Simulation summary

When unstrained ZrS2 (P-3m1) is measured, the highest zone-centre phonon is 335 cm⁻¹ (Raman at room temperature). HSE06+D3(BJ) predicts that zirconium(IV) sulfide (ZrS2) [R-3m] (under biaxial strain of -0.5% in the (0001) plane) (remark: without LO-TO splitting) has a highest optical phonon frequency at Γ of 376 cm⁻¹.
MACE-MPA-0 (machine-learned potential) gives MnPd2In [Fm-3m] (-1.5% biaxial strain in the (001) plane) (remark: without LO-TO splitting) a highest optical phonon frequency at Γ of 164 cm⁻¹.
Experiment gives unstrained CuAlO2 (delafossite 3R, R-3m) a highest zone-centre phonon of 773 cm⁻¹ (powder, 300 K, Raman spectroscopy). DFT (LDA) gives delafossite cuprous aluminate [R-3m] (under biaxial strain of +3% in the (10-10) plane) (remark: without LO-TO splitting) a highest optical phonon frequency at Γ of 712 cm⁻¹.
DFT-PBEsol predicts that InGa3P3Sb [P3m1] (at 3 GPa) (remark: without LO-TO splitting) has a highest optical phonon frequency at Γ of 379 cm⁻¹.
DFT-r2SCAN predicts that niobium tungsten ruthenium silicide (NbWRu6Si4) [I4/mmm] (external pressure of 2 GPa) (remark: without LO-TO splitting) has a highest optical phonon frequency at Γ of 429 cm⁻¹.
DFT-r2SCAN gives Al2PBi [I-42d] (remark: without LO-TO splitting) a highest optical phonon frequency at Γ of 415 cm⁻¹.
SevenNet-l3i5 (machine-learned potential) gives ordered Mg0.25Hg0.25Zn0.25Cd0.25Te [Cm] (under biaxial strain of -3% in the (010) plane) (remark: without LO-TO splitting) a highest optical phonon frequency at Γ of 238 cm⁻¹.
r2SCAN+rVV10 gives ScGeSe3 [Cmc21] (under biaxial strain of -0.5% in the (010) plane) (remark: without LO-TO splitting) a highest optical phonon frequency at Γ of 286 cm⁻¹.
In the lab, unstrained SnO2 (rutile, P42/mnm) shows a highest zone-centre phonon of 782 cm⁻¹ (single crystal, B2g). DFT-HSE06 gives pyrite-type stannic oxide (+1.5% shear, axes [110] and [001]) (remark: without LO-TO splitting) a highest optical phonon frequency at Γ of 671 cm⁻¹.
DFT-r2SCAN predicts that palladium silicide (PdSi2) [I4/mcm] (remark: without LO-TO splitting) has a highest optical phonon frequency at Γ of 379 cm⁻¹.
DFT-PBEsol gives Hg5S2Se2Te [I-4m2] (remark: without LO-TO splitting) a highest optical phonon frequency at Γ of 243 cm⁻¹.
MACE-MPA-0 (machine-learned potential) predicts that rock-salt titanium monocarbide [Fm-3m] (remark: without LO-TO splitting) has a highest optical phonon frequency at Γ of 461 cm⁻¹.
DFT-r2SCAN predicts that the Mn-Pd-Pt compound Mn4Pd3Pt [P4/mmm] (remark: not the ground state; without LO-TO splitting) has a highest optical phonon frequency at Γ of 244 cm⁻¹.
DFT-PBEsol gives the Ta-Cr-Mn compound TaCr2Mn [F-43m] (under biaxial strain of -1.2% in the (111) plane) (remark: without LO-TO splitting) a highest optical phonon frequency at Γ of 288 cm⁻¹.
DFT-PBEsol predicts that InGa3N4 [Pmm2] (remark: without LO-TO splitting) has a highest optical phonon frequency at Γ of 666 cm⁻¹.
HSE06+D3 predicts that zirconium platinum sulfide (Zr2PtS6) [P-3m1] (+2% [1-100] uniaxial strain) (remark: without LO-TO splitting) has a highest optical phonon frequency at Γ of 367 cm⁻¹.